Computed values

Within PBEsol, Pb3Sn3WO12 in R3 (remark: without LO-TO splitting) is found to have a highest optical phonon frequency at Γ of 823 cm^-1. Ga<sub>3</sub>P<sub>2</sub>As in P-4m2 (ε_[100] = +2.25%, uniaxial) was studied in GLLB-SC, where its calculated E<sub>g</sub>^dir equals 1.894 eV. Within GFN1-xTB (tight binding), SnGe<sub>6</sub>C in P3m1 (ε_[0001] = +2%, uniaxial) is found to have an atomic volume of 22.0 Å^3/atom. KNbO<sub>3</sub> in Pm-3m was studied in RPBE (remark: doubtful: it includes the strain energy of another functional's geometry), where its ΔE<sub>f</sub> equals -2.34 eV/atom. Measurements on KNbO3 (orthorhombic perovskite, Amm2) find a formation enthalpy of -1336 kJ/mol (powder, 298 K, oxide melt solution calorimetry with thermochemical cycle). Within PBEsol, rutile SnO2 in P42/mnm is found to have a ρ<sub>calc</sub> of 6.830 g/cc, a ⟨d<sub>NN</sub>⟩ of 2.067 angstrom, a lattice parameter along the a axis of 4.773 angstrom, a c-axis length of 3.216 angstrom and a minimum pair distance r<sub>min</sub> around Sn sites of 2.067 angstrom. Measurements on SnO2 (P42/mnm) find a density of 6.85 g/cm³ (tetragonal, 298 K) and a = 4.737, c = 3.186 Å (rutile, low temperature). PdCoSn<sub>2</sub> in Pnnm was studied in MACE-MPA-0 (machine-learned potential), where its atomic volume equals 19.0 Å^3/atom. Within r2SCAN, delta′-NbN ((0001)-plane biaxial strain: -1%) is found to have an atomic volume of 10.5 Å^3/atom. In the lab, unstrained NbN (P63/mmc) shows a volume of 10.55 Å³/atom (diffraction). Within r2SCAN, Al<sub>3</sub>As<sub>2</sub>Sb in Imm2 (ε_[010] = +1%, uniaxial) is found to have a calculated energy gap of 1.33 eV. Within HSE06@PBE, NbS2Cl2 in C2/m (-2.4% uniaxial strain along [001]) is found to have a calculated energy gap of 2.19 eV. Experiment gives unstrained NbS2Cl2 (C2/m) a band gap of 1.89 eV (single crystal, 298 K, indirect, optical absorption). Within PBE, Co2AgAl in P-6m2 (remark: doubtful) is found to have a magnetization M of 0.51 Bohr magnetons per atom. Within PBE, willemite-II Si<sub>3</sub>N<sub>4</sub> in I-43d (ε_[111] = -2.4%, uniaxial) is found to have a uniaxial stress (tension positive) of -12.35 GPa. Within PBEsol, In<sub>3</sub>GaSb<sub>2</sub>P<sub>2</sub> in Cmm2 (P = 3 GPa) is found to have an atomic volume of 26.9 Å^3/atom. Within PBE, bcc Co (remark: doubtful: the cell is unstable against strain in DFT) is found to have a C<sub>11</sub> of 184.0 GPa, a C<sub>12</sub> of 206.9 GPa and a C<sub>44</sub> of 131.3 GPa. Within PBEsol+SOC, Ni5AuSn2 in Amm2 (-1.5% uniaxial strain along [010]) is found to have a mean density of states in a window of roughly ±0.2 eV centred on E<sub>F</sub> of 0.578 states/eV per atom. Within r2SCAN, Mg3CdZn2S6 in Pm is found to have an atomic volume of 22.0 Å^3/atom. YAgOS in P3m1 was studied in r2SCAN, where its calculated E<sub>g</sub>^dir equals 1.194 eV. Within SevenNet-l3i5 (machine-learned potential), FeCo<sub>2</sub>Pd in P2/m (remark: without LO-TO splitting) is found to have a highest optical phonon frequency at Γ of 270 cm^-1. PbZrO<sub>3</sub> in Pm-3m (at the lattice parameters of PbTiO<sub>3</sub>) was studied in MACE-MPA-0 (machine-learned potential), where its G<sub>VRH</sub> equals 97.43 GPa, its Hill-averaged Young's modulus equals 263.9 GPa, its C<sub>11</sub> equals 576.7 GPa, its C<sub>12</sub> equals 163.7 GPa and its C<sub>44</sub> equals 55.79 GPa. Within revPBE+D3, RbKBrI in P4/mmm ((001)-plane biaxial strain: +3.6%) is found to have a directional harmonic mean hole mass ⟨1/m<sub>h</sub>*⟩⁻¹ of 1.654 m_0, a strain energy of 9.057 meV/atom and an average of the two in-plane principal stresses (tension taken as positive) of 0.856 GPa. BiTeCl in P6<sub>3</sub>mc was studied in r2SCAN+SOC, where its directional harmonic mean hole mass ⟨1/m<sub>h</sub>*⟩⁻¹ equals 0.444 m_0. Within AM05, cubic perovskite RbMnF<sub>3</sub> ((001)-plane biaxial strain: +2%) (remark: doubtful) is found to have a directional harmonic mean hole mass ⟨1/m<sub>h</sub>*⟩⁻¹ of 2.882 m_0. Within LDA, Pb<sub>2</sub>HfTiO<sub>6</sub> in Fm-3m ((001)-plane biaxial strain: +1%) is found to have an atomic volume of 12.8 Å^3/atom. hexagonal GaP (ε_[1-100] = +1%, uniaxial) was studied in HSE06@PBE, where its calculated energy gap equals 2.05 eV. In the lab, GaP (P63mc) shows a band gap of 2.19 eV (nanostructure, film, 10 K, photoluminescence excitation). Within MACE-MPA-0 (machine-learned potential), VHfCN in P4/mmm ((001)-plane biaxial strain: -2%) is found to have a strain energy of 16.97 meV/atom and an average of the two in-plane principal stresses (tension taken as positive) of -13.29 GPa.